Simulation summary

crystal & space group & system & theory & remark & result & measured \\
\hline
strontium hafnium oxide Sr2HfO4 & Pbam & +3% biaxial strain in the (001) plane, other dimensions held & DFT (PBEsol) & - & lowest optical phonon frequency at Γ (imaginary shown as negative) 48.57 cm-1 & - \\
Zn2STe & R3m & +3.6% shear strain between [0001] and [1-100] & DFT (r2SCAN) & - & E_strained − E_unstrained 2.451 meV atom⁻¹; stress in shear 0.919 GPa & - \\
copper germanium sulfide & Imm2 & - & DFT (PBEsol) & without LO-TO splitting & highest optical phonon frequency at Γ 386 cm-1 & - \\
tetragonal zircon bismuth vanadate & I41/amd & - & DFT (LDA) & - & mean atomic volume 14 A^3/atom & volume = 14.63 Å³/atom (diffraction) \\
intermetallic Hf2Nb2In & I4/mmm & - & DFT (PBEsol) & - & elastic modulus C33 159.7 GPa; elastic modulus C44 66.27 GPa; Drude plasma energy ħω_p averaged over directions 4.720 eV; Drude ħω_p (ab-plane component) 5.559 eV; Drude ħω_p (c-axis component) 2.243 eV; directionally averaged resistivity–mean free path product 10.51 10⁻¹⁶ Ω m² & - \\
intermetallic PdCd & Pnma & - & hybrid DFT (HSE06) & without LO-TO splitting & highest optical phonon frequency at Γ 177 cm-1 & - \\
ordered HgSe0.6Te0.4 & R3m & - & MACE-MPA-0 (machine-learned potential) & - & elastic modulus C44 12.35 GPa; Poisson's ratio νH in the Hill approximation 0.337; aggregate compressional wave velocity VP 2.775 km/s; S-wave velocity of the polycrystalline material 1.375 km/s; ΘD (elastic) 142.6 K & - \\
Ag2IrCuAl2 & F222 & - & DFT (LDA) & - & average DOS within approximately ±0.2 eV of the Fermi level 0.285 states/eV per atom & - \\
intermetallic HgPdAu6 & I4/mmm & - & hybrid DFT (HSE06) & doubtful & average DOS within approximately ±0.2 eV of the Fermi level 0.277 states/eV per atom & - \\
lanthanum zinc phosphide LaZnP & Cmcm & - & DFT (r2SCAN) & - & average DOS within approximately ±0.4 eV of the Fermi level 0.369 states/eV per atom; maximum zone-centre vibrational frequency of the computational cell 333.7 cm-1 & - \\
intermetallic Zr2RuIn & P4/mmm & on the lattice of Zr2FeIn & DFT (r2SCAN) & doubtful: it relaxed to a cell whose proportions differ from the given one's by over 8% & lowest optical phonon frequency at Γ (imaginary shown as negative) 102.4 cm-1 & - \\
ordered In0.25Ga0.75N & R3m & +2.25% shear strain between [1-100] and [11-20] & DFT (r2SCAN) & without LO-TO splitting & highest optical phonon frequency at Γ 729 cm-1 & - \\
gallium aluminum sulfide GaAlS3 & Cc & +1.5% uniaxial strain along [001] & hybrid DFT (HSE06) & - & calculated Eg (direct) 3.323 eV & - \\
manganese selenide & I-4m2 & - & SevenNet-0 (machine-learned potential) & doubtful & maximum zone-centre vibrational frequency of the computational cell 211.9 cm-1 & - \\
indium aluminum molybdenum oxide InAlMo2O8 & P-3m1 & - & vdW-DF2 & - & bulk elastic modulus 47 GPa & - \\
Cd3Zn2S4Te & R3m & - & Stillinger-Weber (force field) & - & mean atomic volume 24 A^3/atom & - \\